Simulation summary

Fe-Pt-Pd-Ni compound Fe₃PtPd₄Ni₄ in Pmm2, shear strain of +2.25% between the [100] and [010] directions by AM05 -> electronic density of states near the Fermi level (within about 0.4 eV) 0.963 states/eV per atom, spin polarization near the Fermi level -57.79 %, largest single-site spin moment (m_max) 3.279 Bohr magnetons
lutetium vanadium sulfide (LuVS₄) in I4₁/amd, -2% [110] uniaxial strain by PBEsol -> conduction-band effective mass 0.50 m0
calcium cadmium fluoride (CaCdF₄) in P4/mmm, +1.6% (100) biaxial strain, out-of-plane dimension fixed by LDA (remark: doubtful; without LO-TO splitting) -> highest Γ-point phonon frequency 389 cm-1
Zn₆S₅Se in P4̄m2, +4.5% [110] uniaxial strain by r2SCAN (remark: doubtful: it includes the strain energy of another functional's geometry) -> strain-induced change in total energy 5.557 meV atom⁻¹
orthorhombic CaCl2 in Pnnm by PBEsol -> mean clamped-ion dielectric constant 2.856, long-wavelength index of refraction (isotropic average) 1.690 [experiment: refractive index 1.52 (at 589 nm, 298 K)]
Zn₂STe in P3m1, under 1 GPa by PBE (remark: without LO-TO splitting) -> highest Γ-point phonon frequency 288 cm-1
W-Mo-Co compound WMoCo₆ in P6̄m2, under 10 GPa by SCAN -> magnetization M 0.36 Bohr magnetons per atom
Mg₅Hg₃S₄Se₄ in R3m, biaxially strained by -3% in the (0001) plane by PBE -> average volume per atom 25.4 Å3/atom
cobalt platinum nickel silicide (CoPt₂NiSi₄) in Pm by MACE-MPA-0 (machine-learned potential) -> average volume per atom 13.6 Å3/atom
lithium iron cobalt phosphide (Li₂FeCoP₂) in P4̄m2 by WC -> average volume per atom 12.9 Å3/atom
tantalum oxide (Ta₂O₅) in Pmmn, biaxially strained by +2.25% in the (001) plane by PET-MAD-S 1.6 (machine-learned potential) -> average volume per atom 14.4 Å3/atom [experiment: unstrained Ta2O5 (Pmmm): volume 12.73 Å³/atom (diffraction)]
Li7TaS6 in R3 by MACE-MPA-0 (machine-learned potential) -> G_H 20.28 GPa, Young's modulus E in the Hill approximation 52.11 GPa, elastic stiffness c11 63.57 GPa, elastic stiffness c12 31.31 GPa, elastic stiffness c13 24.63 GPa, elastic stiffness c33 74.60 GPa